* ZnPt3Sr2Ge4 in P-4m2: PBEsol atomic volume 19 Å^3/atom
* InCa2 in Pnma, (001) plane strained biaxially by -1%: r2SCAN atomic volume 32 Å^3/atom; vs lab value: unstrained InCa2 (Pnma): volume 32.53 Å³/atom (diffraction)
* NbAgCu4 in F-43m: PBEsol atomic volume 13 Å^3/atom
* Ga2InBP4 in Pm: HSE06 atomic volume 19 Å^3/atom
* C6H4F8N2O6 in P-1, at 0.5 GPa: r²SCAN+D3(BJ) atomic volume 10 Å^3/atom; vs lab value: C6H4F8N2O6 (P-1) at ambient pressure: volume 11.69 Å³/atom (293 K, diffraction)
* Zr5N4 in I4/m: r2SCAN atomic volume 13 Å^3/atom
* AuLaS2 in Pnnm: vdW-DF atomic volume 27 Å^3/atom
* vacancy-ordered double perovskite Cs2TeBr6 in Fm-3m: r2SCAN atomic volume 38 Å^3/atom; vs lab value: volume 35.85 Å³/atom (diffraction)
* CaAs in P-62m, uniaxial [0001] strain of -1%: r2SCAN atomic volume 26 Å^3/atom; vs lab value: unstrained CaAs (P-62m): volume 26.39 Å³/atom (diffraction)
* Ta2NbMo3 in R-3m: HSE06 atomic volume 17 Å^3/atom
* Zn4MgSe4Te in Imm2, (001) plane strained biaxially by -2.4%: PET-MAD-S 1.6+D3(BJ) (machine-learned potential) atomic volume 24 Å^3/atom
* Sr3Bi2S4Te2 in R-3m: optB88-vdW atomic volume 30 Å^3/atom